Q: What does DFT (PBEsol) give for the calcium ruthenium copper silicide CaRuCuSi2 (I-4m2)?
A: The lowest optical-branch frequency at the BZ center (negative for an imaginary mode) is 160.9 1/cm, the ρ_ph(300 K) in the ab plane is 20.39 μΩ-cm, the c-axis ρ_e-ph at 300 K is 28.21 μΩ-cm, the λ_ep is 0.338 and the 300 K electron mean free path is 6.228 nm.

Q: What does HSE06 hybrid DFT give for CsIN3Rb (P4212) (remark: doubtful)?
A: The conduction-band effective mass is 0.68 mₑ.

Q: What does PET-MAD-S 1.6 (machine-learned potential) give for the lanthanum nickel arsenide LaNi2As2 (I4/mmm) (-1.5% (001) biaxial strain)?
A: The E_strained − E_unstrained is 3.527 meV/atom and the mean in-plane stress (negative in compression) is -2.126 GPa.

Task: estimate the r²SCAN+SOC result for Ba2LaFeO6 (Fm-3m) (remark: not the ground state).
Answer: magnetic moment per atom 0.30 μ_B/atom

Task: estimate the r²SCAN+D3(BJ)-ATM result for MoO8SiY2 (I-4) ((001) plane strained biaxially by +2.4%, remaining dimensions unchanged).
Answer: lowest optical-branch frequency at the BZ center (negative for an imaginary mode) 102.8 1/cm, ε_∞ (isotropic average) 4.265, orientationally averaged refractive index in the long-wavelength limit 2.065 and birefringence n_∥ − n_⊥ relative to the optic axis -0.087

Q: What does r²SCAN+D3(BJ) give for gamma-Si3N4 (Fd-3m) (+1.8% shear strain between [001] and [110])?
A: The lowest optical-branch frequency at the BZ center (negative for an imaginary mode) is 319.5 1/cm, the ε_∞ (isotropic average) is 4.882 and the orientationally averaged refractive index in the long-wavelength limit is 2.209.
In experiments on unstrained Si3N4 (P63/m), the electronic permittivity is 4. In experiments on unstrained Si3N4 (hexagonal), the refractive index is 2.04 (at 589.3 nm).

Task: estimate the r2SCAN meta-GGA result for Al3As2Ga3P4 (P3m1).
Answer: lowest optical-branch frequency at the BZ center (negative for an imaginary mode) 51.29 1/cm, directionally averaged lattice thermal conductivity κ_L at 300 K 41.70 W m⁻¹ K⁻¹, phonon thermal conductivity perpendicular to the c-axis at 300 K 48.41 W m⁻¹ K⁻¹ and direction-averaged lattice contribution to the thermal conductivity at 300 K with every element isotopically pure 42.64 W m⁻¹ K⁻¹

Task: estimate the HSE06 hybrid DFT result for Al2Ca2Ga2SSe7 (Pm) (remark: doubtful).
Answer: conduction-band effective mass 0.23 mₑ

Task: estimate the PBEsol+SOC result for Ta10CoCu (C2/m).
Answer: magnetic moment per atom 0.05 μ_B/atom

Task: estimate the r²SCAN+rVV10 result for Pt2RhAl intermetallic (P4/mmm).
Answer: cell volume per atom 14.2 Å^3/atom

Q: What does HSE06+D3 give for Br2GaI (P-1) (under 4 GPa)?
A: The computed min. direct gap is 3.639 eV.

Q: What does HSE06 hybrid DFT give for CHf4N3 (P4/mmm)?
A: The computed electronic band gap is 0.00 eV.

Q: What does r2SCAN meta-GGA give for Sc2GaAlN4 (C2/m) (remark: doubtful)?
A: The conduction-band effective mass is 0.46 mₑ.

Q: What does sX-LDA give for LiZrNO (Pmmn)?
A: The computed electronic band gap is 2.61 eV.

Task: estimate the PET-MAD-S 1.6 (machine-learned potential) result for ordered Ga0.25Al0.75As (R3m).
Answer: cell volume per atom 22.9 Å^3/atom

Q: What does r2SCAN meta-GGA give for CaLuRh2 intermetallic (P4/mmm)?
A: The isotropically averaged Drude plasma energy is 5.739 eV, the ħω_p,ab is 5.838 eV, the Drude plasma energy ħω_p along the c axis is 5.535 eV, the directionally averaged resistivity–mean free path product is 13.50 10⁻¹⁶ Ω m², the resistivity–mean free path product in the basal plane is 13.08 10⁻¹⁶ Ω m² and the ρλ along the c-axis is 14.41 10⁻¹⁶ Ω m².